At the HSE06 hybrid DFT level, plutonium trifluoride (PuF₃) (space group P6₃/mmc) shows a theoretical bandgap energy of 3.73 eV. According to MS-B86bl, TiPdZn₆ (space group C2/m) (remark: doubtful: it includes the strain energy of another functional's geometry) has a formation energy per atom of -0.20 eV atom⁻¹. According to MACE-MPA-0 (machine-learned potential), Y₂NiZn (space group P2₁/m) (remark: without LO-TO splitting) has a top zone-centre optical mode of 165 cm-1. At the r2SCAN meta-GGA level, TiCoCu4 (space group F-43m) (remark: doubtful) shows a mean atomic volume of 12.5 A^3/atom. At the mBEEF level, Na2US3 (space group C2/m) (remark: doubtful: the cell isn't fully relaxed) shows a mean atomic volume of 22.9 A^3/atom. According to MS1, CdSn3Zn2O6 (space group Cmm2) has a theoretical bandgap energy of 0.00 eV. According to SevenNet-l3i5+D3(BJ) (machine-learned potential), C₁₀H₈N₂O₂Se (space group P1̄) (remark: without LO-TO splitting) has a top zone-centre optical mode of 3165 cm-1. At the OFR2 level, CdHg2Te3 (space group Cmc21) (remark: doubtful: it includes the strain energy of another functional's geometry) shows a formation energy per atom of -0.26 eV atom⁻¹. According to MACE-MPA-0 (machine-learned potential), KLaSn₂O₆ (space group P4/mmm) (-2.4% uniaxial strain parallel to [100]) has a mean atomic volume of 13.6 A^3/atom. At the r2SCAN meta-GGA level, Co₃NiGe₄ (space group Pm) shows an average Co-site bond length (10 nearest neighbors) of 2.552 angstrom. At the DFT-LDA level, Ca₃FeRuSe₈ (space group R3m) shows a density of states within about 0.4 eV of the Fermi energy of 0.597 states/eV per atom, an electron spin polarization in an energy window around E_F of -3.22 % and a largest on-site spin moment of 2.844 Bohr magnetons. At the GAM level, Bi5SbS4Te5 (space group P3m1) (remark: doubtful: it includes the strain energy of another functional's geometry) shows a formation energy per atom of -0.11 eV atom⁻¹. At the HSE06 hybrid DFT level, C₆H₁₄N₈NiO₂ (space group P2₁/c) shows a theoretical min. direct gap of 3.090 eV. According to DFT (PBEsol), BaAg2PbSSe3 (space group Cm) has a mean atomic volume of 26.6 A^3/atom. According to PBEsol0, CaCoF₅ (space group C2/m) ((001) in-plane biaxial strain of -3%) has a total magnetic moment per atom of 0.00 Bohr magnetons per atom. At the HSE06 hybrid DFT level, Cr₄AuGeC₂ (space group P6̄m2) shows a softest optical mode frequency at q = 0 (negative if unstable) of 54.95 cm-1. At the HSE06 hybrid DFT level, BaYCuS2Te (space group Cmcm) shows a theoretical min. direct gap of 1.382 eV. According to DFT (PBEsol), KGaTe₂ (space group I4̄2d) has a mean atomic volume of 35.2 A^3/atom. At the HSE06 hybrid DFT level, HfCrN (space group P4/nmm) (-1% uniaxial strain along [001]) shows a density of states within about 0.2 eV of the Fermi energy of 0.349 states/eV per atom, an energy relative to the unstrained structure of 1.498 meV atom⁻¹ and a stress along the uniaxial loading direction (positive for tension) of -4.319 GPa. According to r2SCAN meta-GGA, ZrCoZn₅ (space group P4/mmm) ((001) in-plane biaxial strain of -0.8%) has a strain perpendicular to the (001) plane of 1.188 %. At the DFT-LDA level, Cr₃B₄ (space group Immm) shows a density of states within about 0.2 eV of the Fermi energy of 0.663 states/eV per atom. According to PET-OMAD-S (machine-learned potential), TiPt3Al5 (space group Imm2) has a formation energy per atom of -0.81 eV atom⁻¹. According to PET-OMat-S (machine-learned potential), Cs₂RbTaS₂Se₂ (space group Fmm2) has a mean atomic volume of 39.5 A^3/atom. At the SevenNet-0 (machine-learned potential) level, MnNi₂Al₄ (space group R3̄m) shows a mean atomic volume of 13.4 A^3/atom. At the rVV10 level, C₃₄H₂₂S₄ (space group C2/m) (P = 1 GPa) shows a unit cell dimension a of 10.25 angstrom, a b-axis lattice constant of 20.75 angstrom, a c-axis length of 5.811 angstrom, a density of 1.520 g/cm³, an average nearest-neighbor distance ⟨d_NN⟩ of 1.197 angstrom and a shortest S nearest-neighbour distance of 1.761 angstrom. Measurements on C34H22S4 (C2/m) find a = 10.868, b = 20.973, c = 5.946 Å (single crystal, 150 K, single-crystal X-ray diffraction, on the paper's own axes). According to DFT (PBEsol), Sc₃Ni₂Hg (space group P4/mmm) has a formation energy per atom of -0.51 eV atom⁻¹. At the r2SCAN meta-GGA level, MnRh (space group Pm-3m) (spins parallel) shows a density of states within about 0.4 eV of the Fermi energy of 0.798 states/eV per atom, an electron spin polarization in an energy window around E_F of 63.28 % and a largest on-site spin moment of 3.707 Bohr magnetons. Experiment gives MnRh (tetragonal CuAu (L1_0) type, P4/mmm) an ordered moment of 2.3 μB (for Mn, 77 K, neutron diffraction). At the r2SCAN meta-GGA level, NaNbWO₆ (space group P4̄2₁m) (remark: doubtful) shows a conduction-band effective mass of 0.90 m_e. According to DFT (PBEsol), SrPbH₆ (space group R3̄) has a formation energy per atom of 0.15 eV atom⁻¹. According to DFT-LDA, MgVSe₂ (space group C2/m) has a largest on-site spin moment of 2.883 Bohr magnetons. At the r2SCAN meta-GGA level, MnCoTiSi₂ (space group I4̄m2) (remark: doubtful) shows a shear modulus (VRH average) of 71.08 GPa, a Young's modulus (Voigt–Reuss–Hill average) of 182.6 GPa, an elastic tensor component C11 of 195.4 GPa, an elastic tensor component C12 of 109.2 GPa, an elastic tensor component C13 of 97.75 GPa and an elastic tensor component C33 of 285.2 GPa. At the HSE06 hybrid DFT level, ordered VMn₂Ge₀.₅Si₀.₅ (space group P4/mmm) shows a formation energy per atom of 0.53 eV atom⁻¹.